Simulation summary

Task: estimate the PET-MAD-S 1.6 (machine-learned potential) result for CsPbI₃ in P4/mbm.
Answer: total-energy difference E − E_Pm-3m -22.50 meV per atom

In experiments on unstrained BaNi2P2O8 (R-3), the volume is 11.98 Å³/atom (173 K, diffraction).
Task: estimate the PBEsol result for BaNi₂P₂O₈ in R-3 (+1% biaxial strain in the (10-10) plane).
Answer: volume per atom 11.9 Å^3/atom

Task: estimate the PET-OMat-S (machine-learned potential) result for Cs₂VPbCl₆ in Fm-3m (on the lattice of Cs2VPbBr6) (remark: without LO-TO splitting).
Answer: ω_max(Γ) 185 cm⁻¹

Q: What does PBEsol give for ordered Co₂Ge₀.₅Si₀.₅ in Pmc2₁ (spins ferromagnetic)?
A: The heat of formation is -0.36 eV per atom.

As measured, V2C (P-3m1) has a density of 5.75 g/cm³ (Mo2C type, x-ray) and a = 2.906, c = 4.597 Å (Mo2C type, pseudohexagonal).
Task: estimate the PBEsol result for V₂C in P-3m1.
Answer: density 5.954 g/cm3, avg. NN distance rNN 2.006 angstrom, lattice parameter a 2.861 angstrom, unit-cell edge length c 4.480 angstrom and mean V-site bond distance (CN = 3) 2.006 angstrom

Experiment gives NiSi2 (Fm-3m) a volume of 13.17 Å³/atom (diffraction).
Task: estimate the optB88-vdW result for CaF2-type NiSi₂.
Answer: volume per atom 13.6 Å^3/atom

Experimentally, SiC (P63mc) has a band gap of 3.2 eV (4H, indirect).
Task: estimate the HSE06@PBE result for 4H-SiC.
Answer: theoretical band-gap energy 3.18 eV

Task: estimate the PBEsol result for a sheet of VSn2PtS8 (-0.8% biaxial strain in its plane).
Answer: electronic density of states near the Fermi level (within about 0.2 eV) 0.256 states/eV per atom, spin polarization near the Fermi level 99.67 %, largest atomic spin magnetic moment 1.171 μ_B, ΔE vs. the undeformed cell 1.339 meV per atom and avg. in-plane σ2D (tension > 0) -0.739 N/m

Q: What does PBEsol give for ScInAl2O6 in R3 (-3% biaxial strain in the (0001) plane)?
A: The lattice parameter a is 4.957 angstrom, the unit-cell edge length c is 13.58 angstrom, the density is 5.342 g/cm3, the avg. NN distance rNN is 1.895 angstrom, the distance from oxygen to the closest atom in its first coordination shell is 1.855 angstrom and the maximum distance from O to its first-shell neighbors is 2.256 angstrom.

Q: What does PBE give for HfSi₅N₈ in Pm?
A: The density is 4.397 g/cm3, the avg. NN distance rNN is 1.760 angstrom, the lattice parameter a is 7.825 angstrom, the length of lattice vector b is 3.003 angstrom, the unit-cell edge length c is 7.865 angstrom and the cell angle beta (conventional cell) is 118.3 degrees.

Q: What does RPBE give for Mg2TiSiO6 in R3 (-2% uniaxial strain along [1-100])?
A: The volume per atom is 10.0 Å^3/atom.

Task: estimate the PBEsol result for VWCO in P3m1.
Answer: electronic density of states near the Fermi level (within about 0.2 eV) 0.877 states/eV per atom and avg. Fermi velocity vF 1.887 10⁵ m/s

In the lab, unstrained ZnSiAs2 (I-42d) shows an electronic permittivity of 10.475 (along c). In the lab, unstrained ZnSiAs2 (chalcopyrite, I-42d) shows a refractive index of 3.19 (at 10600 nm).
Q: What does PBEsol give for chalcopyrite ZnSiAs₂ (-3% biaxial strain in the (100) plane) (remark: doubtful)?
A: The orientationally averaged electronic relative permittivity εr,∞ is 12.85 and the directionally averaged long-wavelength refractive index is 3.584.

Task: estimate the PBEsol result for an atomically thin sheet of Sb₂Se₃.
Answer: avg. NN distance rNN 2.691 angstrom, separation of the outermost nuclei along the surface normal 6.011 angstrom, lattice parameter a 3.972 angstrom, length of lattice vector b 9.968 angstrom and d_avg (Se site to first-shell neighbours) 2.739 angstrom

Q: What does WC give for KRb₃Ni₂O₄ in Amm2 (+1.2% biaxial strain in the (001) plane)?
A: The magnetic moment is 0.40 μB/atom.

Q: What does PBEsol give for CsRbTeI6 in F-43m (+3% uniaxial strain along [001]) (remark: doubtful)?
A: The harmonic average of the effective mass of holes over crystal directions is 0.727 m₀.

Q: What does PBEsol give for Sc2AlAs3 in P-6m2?
A: The heat of formation is -0.89 eV per atom.

Q: What does revPBE give for NaCl-type YBi?
A: The electronic density of states near the Fermi level (within about 0.2 eV) is 0.149 states/eV per atom.

Task: estimate the PBE+rVV10L result for W2S3Se in P21/m (remark: doubtful: it includes the strain energy of another functional's geometry).
Answer: ΔE relative to the Pmm2 configuration -0.789 meV per atom

Task: estimate the PBE result for TiIrSi₂ in P4/mmm.
Answer: lattice parameter a 3.961 angstrom, unit-cell edge length c 3.545 angstrom, density 8.848 g/cm3 and avg. NN distance rNN 2.658 angstrom

Q: What does PBE+D3(BJ) give for Hf₂ZrS₆ in C2/m?
A: The harmonic average of the effective mass of holes over crystal directions is 0.650 m₀.

Task: estimate the PBE0@PBE result for Cs₂Zn₂Cl₃Br₃ in P-6m2 (-1.2% biaxial strain in the (10-10) plane).
Answer: theoretical band-gap energy 5.52 eV

Task: estimate the PET-MAD-S 1.6 (machine-learned potential) result for Ti₄CN in I-4m2 (-1% biaxial strain in the (001) plane).
Answer: volume per atom 12.8 Å^3/atom

When SrZn2Sb2 (P-3m1) is measured, a = 4.5, c = 7.716 Å (polycrystal, powder X-ray diffraction).
Q: What does r2SCAN give for SrZn₂Sb₂ in P-3m1?
A: The lattice parameter a is 4.513 angstrom, the unit-cell edge length c is 7.741 angstrom, the density is 5.618 g/cm3 and the avg. NN distance rNN is 2.837 angstrom.

Task: estimate the PET-MAD-S 1.6 (machine-learned potential) result for NbWO₄ in Cmmm.
Answer: VRH shear modulus G 106.3 GPa and E_VRH 279.8 GPa

Task: estimate the PBE+U result for Pb₂ZrTiO₆ in I4/m.
Answer: theoretical band-gap energy 2.36 eV

Task: estimate the PBEsol result for ScInN2 in Pmmm.
Answer: heat of formation -0.95 eV per atom

In the lab, Mn3Sn (P63/mmc) shows a volume of 15.77 Å³/atom (diffraction).
Task: estimate the PBE result for Mn₃Sn in P6₃/mmc (spins alternating (0001) planes).
Answer: volume per atom 14.0 Å^3/atom

Task: estimate the rigid-ion Morse (force field) result for GeSi₂O₆ in C222 (at 8 GPa).
Answer: volume per atom 14.1 Å^3/atom

Q: What does GFN1-xTB (tight binding) give for ordered Ga₀.₇₅Al₀.₂₅N in Pm (+1.2% uniaxial strain along [010])?
A: The ΔE vs. the undeformed cell is 0.825 meV per atom and the uniaxial stress (+ tensile, − compressive) is 1.727 GPa.

Q: What does r2SCAN give for Na2ZnS2 in Ibam?
A: The electron band mass is 0.27 m₀.

Q: What does PBE give for TiIr₃O₈ in Cmmm (+1% uniaxial strain along [001])?
A: The volume per atom is 10.9 Å^3/atom.